{"formula": "ZnBa2Si2O7", "sg": "C2/c, no. 15", "xc": "r2SCAN+D4", "formation energy [eV/atom]": -3.04}
{"formula": "cubic Laves phase Mo2Hf", "expt.": "formation enthalpy -19.2 kJ/mol (powder, high-temperature direct synthesis calorimetry)", "xc": "optB86b-vdW", "formation energy [eV/atom]": -0.15}